Computed values

Experiment gives unstrained NaCl (Fm-3m) a band gap of 8.5 eV. Calculations on sodium chloride (Fm-3m) (in the unit cell of NaBr) with PBE0 yield a calculated smallest direct gap of 6.578 eV.
With DFT-r2SCAN, we obtain for Nb1 Se1 Te1 (P6_3mc) (remark: doubtful: it includes the strain energy of another functional's geometry) an energy of formation of -0.7 eV per atom.
Calculations on Ni1 Pt1 Ru2 (P3m1) ((0001) in-plane biaxial strain of -1%) with DFT-r2SCAN yield a volume of 13 Å³ per atom.
With DFT-r2SCAN, we obtain for Cr4MnFeB4 (P4/m) (on the lattice of Mo4MnFeB4) a density of states within about 0.2 eV of the Fermi level of 0.620 states/eV per atom, a spin polarisation near the Fermi level of 39.81 % and a largest spin moment on one atom of 2.868 μB.
In the lab, NbTe2 (C2/m) shows a volume of 26.20 Å³/atom (diffraction). With r2SCAN+rVV10, we obtain for NbTe2 (R3m) a volume of 27 Å³ per atom.
Calculations on Fe4Co3Ni (I4/mmm) with PET-OMat-S (machine-learned potential) yield an elastic constant C44 of 116.6 GPa, a Poisson's ratio (Hill average) of 0.380, a longitudinal speed of sound in a polycrystal of 5.220 km/s, a transverse speed of sound in a polycrystal of 2.300 km/s and an elastic Debye temperature of 342.8 K.
Calculations on W3Co3SnGeSi2 (Pm) with DFT-PBEsol yield a density of states within about 0.2 eV of the Fermi level of 0.636 states/eV per atom.
With PBE+D3(BJ), we obtain for Mo1 Se4 Ta1 (P-6m2) ((0001) in-plane biaxial strain of -2.25%) a lattice constant a of 3.278 Å, a lattice constant c of 12.76 Å, a density of 8.293 g/cm³, a mean distance to the nearest neighbour of 2.547 Å, a shortest distance from Ta to its first shell of neighbours of 2.568 Å and a longest distance from Ta to its first shell of neighbours of 2.568 Å.
With PET-OMat-S (machine-learned potential), we obtain for Ge1 Ni1 Pt1 (Pmn2_1) a shear modulus (Hill average) of 25.24 GPa, a Young's modulus (Hill average) of 71.75 GPa, a Poisson's ratio (Hill average) of 0.421, a longitudinal speed of sound in a polycrystal of 3.846 km/s, a transverse speed of sound in a polycrystal of 1.418 km/s and an elastic Debye temperature of 197.1 K.
With DFT-PBE, we obtain for Cd1 Mg1 O6 Sn2 (R3) ((0001) in-plane biaxial strain of -1%) a lattice constant a of 5.401 Å, a lattice constant c of 14.77 Å, a density of 6.278 g/cm³, a mean distance to the nearest neighbour of 2.083 Å, a shortest distance from Sn to its first shell of neighbours of 2.058 Å and a longest distance from Sn to its first shell of neighbours of 2.145 Å.
With PBE+D3(BJ), we obtain for Ag2 Mg3 Te4 (P-43m) an elastic constant C44 of 9.26 GPa, a Poisson's ratio (Hill average) of 0.404, a longitudinal speed of sound in a polycrystal of 3.337 km/s, a transverse speed of sound in a polycrystal of 1.337 km/s and an elastic Debye temperature of 143.8 K.
With DFT (LDA), we obtain for Pt1 S4 Sn1 (P2/m) a hole mass (harmonic mean over directions) of 0.458 m_e.
With DFT-PBEsol, we obtain for Ga2Al2P3As (Pm) (+3.6% biaxial strain in the (100) plane) (remark: doubtful) a mean electronic relative permittivity of 10.72 and a long-wavelength refractive index (mean over directions) of 3.275.
With DFT-PBEsol, we obtain for Ba1 Ge1 O6 Zr2 (Pmm2) a volume of 14 Å³ per atom.
In experiments on Na3SbSe4 (I-43m), a = 7.48 Å (powder XRD). Calculations on cubic sodium selenoantimonate with DFT-PBEsol yield a lattice constant a of 7.407 Å, a density of 4.141 g/cm³, a mean distance to the nearest neighbour of 2.705 Å, a shortest distance from Sb to its first shell of neighbours of 2.501 Å and a longest distance from Sb to its first shell of neighbours of 2.501 Å.
Calculations on half-Heusler titanium cobalt antimonide (uniaxial strain ∥ [110]: -2.4%) with LAK yield a calculated smallest direct gap of 1.862 eV.
Calculations on Al2 Co1 Cu1 (R3m) ((10-10) in-plane biaxial strain of +2%) with DFT-PBE yield a density of states within about 0.2 eV of the Fermi level of 0.764 states/eV per atom, a mean Fermi velocity of 3.112 10⁵ m/s, a spin polarisation near the Fermi level of -47.97 %, a largest spin moment on one atom of 1.131 μB, an energy relative to the unstrained cell of 5.096 meV/atom and a mean in-plane stress, positive in tension of 3.124 GPa.
Calculations on Nb2Se5 (Cmmm) with SevenNet-l3i5 (machine-learned potential) (remark: without LO-TO splitting) yield a top optical phonon of 231 cm⁻¹.
Calculations on Al1 B2 Re2 (Cmmm) with DFT-PBEsol yield a lowest optical phonon at the zone centre (negative if imaginary) of 90.94 cm⁻¹.
Measurements on NaYO2 (C2/c) find a volume of 13.62 Å³/atom (diffraction). With DFT-PBEsol, we obtain for sodium yttrium oxide (R-3m) a volume of 14 Å³ per atom.
Calculations on CsCl-type TiRu with MS2 yield a density of states within about 0.2 eV of the Fermi level of 0.227 states/eV per atom and a mean Fermi velocity of 7.522 10⁵ m/s.
Calculations on cubic zinc indium sulfide with DFT-PBEsol yield a shear modulus (Hill average) of 30.50 GPa, a Young's modulus (Hill average) of 80.84 GPa, an elastic constant C11 of 101.6 GPa, an elastic constant C12 of 64.83 GPa and an elastic constant C44 of 42.84 GPa.
Experimentally, AlAs (F-43m) has a volume of 22.67 Å³/atom (diffraction). Calculations on AlAs (Pa-3) with DFT-PBEsol yield a volume of 21 Å³ per atom.
Calculations on C1 Ge1 Sn2 (Pm) with PET-OMat-S (machine-learned potential) yield a shear modulus (Hill average) of 15.66 GPa and a Young's modulus (Hill average) of 41.39 GPa.
With revPBE, we obtain for an atomically thin sheet of Hf2 S10 Ti2 Zr1 (uniaxial strain of +1% in the sheet plane, transverse to the shortest primitive vector) an electron affinity of 5.4 eV.
Calculations on Co1 O4 Pt2 Zn1 (P2/m) with rev-vdW-DF2 yield a density of states within about 0.2 eV of the Fermi level of 0.583 states/eV per atom.
Calculations on YScInN3 (P3m1) with DFT-HSE06 yield a calculated smallest direct gap of 3.082 eV.
Measurements on GaP (F-43m) find an electron mass of 0.254 m_e (n-type, cyclotron mass, B along [100], pulsed-field cyclotron resonance). With GLLB-SC, we obtain for zinc-blende gallium phosphide (F-43m) a mean electron mass of 0.31 electron masses.
With DFT-PBEsol, we obtain for Cd1 S1 Se1 Zn1 (P3m1) a volume of 23 Å³ per atom.
In the lab, Fe2 O5 Sr2 (Pnma) shows an ordered moment of 4.5 μB (for Fe, 77 K). Calculations on Fe2 O5 Sr2 (P4/mmm) (AFM stacking of FM (100) layers) with DFT-PBE yield a density of states within about 0.2 eV of the Fermi level of 0.302 states/eV per atom, a spin polarisation near the Fermi level of -64.11 %, a largest spin moment on one atom of 3.527 μB and an energy relative to the ferromagnetic start of 86.48 meV per Fe atom.
Calculations on Cu1 Pb1 S1 Te1 (R3m) with DFT (LDA) yield a lowest optical phonon at the zone centre (negative if imaginary) of 23.57 cm⁻¹.
Calculations on Sr2ZrRuO6 (I4/m) with DFT-r2SCAN yield an energy of formation of -2.9 eV per atom.